Computed values

| formula | space group | experimental value | method | remark | largest spin moment on one atom [μB] |
|---|---|---|---|---|---|
| Rb2VI5Br | I4mm | - | GGA-PBEsol | - | 1.239 |
| KMnF3 | I4/mcm, no. 140 | KMnF3 (Pnma): ordered moment 4.8 μB (for Mn, give or take 0.2, at 10 K, by neutron diffraction, on a powder) | HSE12 | not the ground state | 4.665 |